CuB2O4 (I41/amd) by r2SCAN+U → atomic volume 10.2 Å^3/atom; vs lab value: CuB2O4 (I-42d): volume = 8.90 Å³/atom (diffraction)
Au3IrOF4 (P1) by r2SCAN+rVV10 → atomic volume 13.9 Å^3/atom
GeSi2Se6 (I-42d) by r2SCAN+rVV10 → atomic volume 26.1 Å^3/atom
BiAuSc2O6 (bismuth gold scandium oxide) (Imma) by r2SCAN+rVV10 → atomic volume 13.1 Å^3/atom
LaBiO2 (lanthanum bismuth oxide) (Cccm) by r2SCAN+rVV10 → atomic volume 20.9 Å^3/atom
YZnGaO4 (yttrium zinc gallium oxide) (Pnma) by r2SCAN meta-GGA → atomic volume 12.7 Å^3/atom
YAl3S6 (yttrium aluminum sulfide) (P2) by r2SCAN+rVV10 → atomic volume 22.0 Å^3/atom
Ta4NiH5 (tantalum nickel hydride) (I-4m2) by r2SCAN meta-GGA → atomic volume 9.5 Å^3/atom